1. ThAu2Al2 (P4/nmm), La substituting for Th, 25% La: DFT-PBEsol (remark: doubtful) mean density of states in a window of roughly ±0.4 eV centred on EF 0.437 states/eV per atom
2. cubic MoNiSi (F-43m), As dopant on a Si site, 1 in 8: DFT (LDA) mean density of states in a window of roughly ±0.4 eV centred on EF 1.459 states/eV per atom, total magnetization of the cell 0.000 μB, maximum spin magnetic moment on a single atom 0.000 μB
3. LiMnAs (P4/nmm), (100) surface, 3.8 Å film: DFT-PBE (remark: not the ground state) calculated band gap 0.00 eV
4. rhombohedral Sc2In2Al3GaO12 (R3): DFT-PBE formation enthalpy -2.56 eV per atom
5. orthorhombic TaNbAsP(010) slab (Imm2), 5.1 Å film: DFT-PBEsol surface formation energy 2.84 J/m^2
6. rhombohedral BiSbSe3 (R3m), atomically thin sheet, 2 layers: DFT-HSE06 (remark: doubtful) E_vac − E_VBM 5.57 eV
7. monoclinic TaVO5 (P21/m): DFT-PBE volume per atom 13.2 A^3/atom; vs experiment: TaVO5 (Pnma): volume = 16.19 Å³/atom (diffraction)
8. orthorhombic CuGaS2 (copper gallium disulfide) (Pmn21), As dopant on a S site (next to 1 Cu and 3 Ga), 1 in 16: DFT (LDA) (remark: doubtful) mean density of states in a window of roughly ±0.4 eV centred on EF 0.122 states/eV per atom
9. tetragonal Li4NF (I41/a), C dopant on a N site, 1 in 8: DFT-PBEsol total magnetization of the cell 0.998 μB, maximum spin magnetic moment on a single atom 0.316 μB
10. hexagonal Ni2Ge (dinickel germanide) (P63/mmc), (11-20) surface, 6.0 Å film: DFT-PBE (remark: doubtful: it includes the strain energy of another functional's geometry) surface formation energy 1.20 J/m^2
11. trigonal GaAlNAs (P3m1), Zn dopant on a Ga site, 25% Zn: DFT-PBE mean density of states in a window of roughly ±0.4 eV centred on EF 0.140 states/eV per atom
12. monoclinic Cd3Zn5S5Se3 (Cm): PET-MAD-S 1.6 (machine-learned potential) formation enthalpy -0.88 eV per atom
13. rhombohedral C (carbon) (R-3m), atomically thin sheet, 2 layers: rev-vdW-DF2 (remark: without LO-TO splitting) highest-frequency Γ mode without LO–TO splitting 1573 cm⁻¹
14. tetragonal Cs2CdF4(001) slab (I4/mmm), 22.3 Å film: DFT-PBE nearest-neighbor distance averaged over all atoms 2.487 Å, film thickness (nucleus to nucleus) 19.34 Å, shortest interatomic distance 2.214 Å
15. Nb2CP MAX phase(11-20) slab, 4.9 Å film: DFT-r2SCAN nearest-neighbor distance averaged over all atoms 2.238 Å, film thickness (nucleus to nucleus) 3.833 Å, shortest interatomic distance 2.134 Å
16. monoclinic RuCoNi (P21/m): r2SCAN+rVV10 calculated band gap 0.00 eV
17. monoclinic ZnSnO3 (zinc metastannate) (C2/m): PBE+D3 formation enthalpy -1.56 eV per atom
18. SnGe2Si9 (Cm): DFT-PBEsol mean bond length at the Ge site for 4-fold coordination 2.386 Å, mean bond length at the Sn site for 4-fold coordination 2.544 Å
19. tetragonal germanium oxide(101) slab, 9.7 Å film: DFT-r2SCAN nearest-neighbor distance averaged over all atoms 1.804 Å, film thickness (nucleus to nucleus) 9.009 Å, shortest interatomic distance 1.746 Å
20. cubic scandium mononitride(001) slab, 18.0 Å film: DFT-PBE surface formation energy 1.18 J/m^2
21. CoNi2S4 (I41/amd), neutral C interstitial, 28-atom cell: DFT-PBE mean density of states in a window of roughly ±0.4 eV centred on EF 0.566 states/eV per atom
22. NiCu3 (R-3m), (11-20) surface, 3.7 Å film: DFT-r2SCAN mean density of states in a window of roughly ±0.2 eV centred on EF 0.757 states/eV per atom
23. tetragonal MgO (magnesia) (P42/mnm), (100) surface, 13.9 Å film: DFT-PBE E_vac − E_VBM 5.49 eV; vs experiment: MgO (rock-salt, Fm-3m): ionisation energy = 6.7 eV ((100) face)
24. orthorhombic ordered Ta0.5Nb0.5N(110) slab (Cmc21), 8.2 Å film: DFT-PBEsol E_vac − EF 3.09 eV